Simulation summary

According to DFT-r2SCAN, ReO3 (space group Cmcm) has a phonon-limited resistivity at 300 K along the best direction of 8.48 μΩ cm, a ratio of the highest to the lowest resistivity by direction of 104.69, a phonon-limited resistivity at 77 K by Ziman's formula in r2SCAN of 2.49 μΩ cm, a rise of the phonon-limited resistivity with temperature at 300 K in r2SCAN of 0.445 % per K, a Drude lifetime of the electrons at 300 K in r2SCAN of 16.0 fs and a plasma energy in r2SCAN of 3.60 eV. Experimentally, ReO3 (Pm-3m) has a plasma energy of 5.5 eV (by Drude analysis of optical data, on a bulk sample). At the DFT-PBEsol level, Ni5InP (space group P4/mmm) shows a phonon-limited resistivity at 300 K along the best direction of 8.70 μΩ cm, a ratio of the highest to the lowest resistivity by direction of 1.57, a phonon-limited resistivity at 77 K by Ziman's formula of 1.63 μΩ cm, a rise of the phonon-limited resistivity with temperature at 300 K of 0.372 % per K, a Drude lifetime of the electrons at 300 K of 46.4 fs and a plasma energy in PBEsol of 3.03 eV.